{"compound": "NaGdGe28Te6Se24", "space_group": "Pm", "method": "r²SCAN", "volume [Å³/atom]": 25.5}
{"compound": "InSn3", "space_group": "P-4m2", "method": "r²SCAN+rVV10", "volume [Å³/atom]": 27.4}
{"compound": "Hf5Sn2B8", "space_group": "P-6m2, No. 187", "method": "r²SCAN", "volume [Å³/atom]": 12.6}
{"compound": "BaFeO2F", "space_group": "P3121", "method": "HSE06", "volume [Å³/atom]": 13.3}
{"compound": "Hf2Pt6B", "space_group": "Fm-3m, No. 225", "method": "r²SCAN", "volume [Å³/atom]": 15.6}
{"compound": "half-Heusler MgPdSb", "space_group": "F-43m, No. 216", "method": "r²SCAN+rVV10", "volume [Å³/atom]": 20.6}
{"compound": "Sc15Zr21B4C36", "space_group": "Cm, No. 8", "method": "r²SCAN", "volume [Å³/atom]": 12.8}
{"compound": "indium(I) chloride", "space_group": "F-43m, No. 216", "method": "r²SCAN+rVV10", "volume [Å³/atom]": 42.9, "measured": "InCl (P213): volume 29.56 Å³/atom (diffraction)"}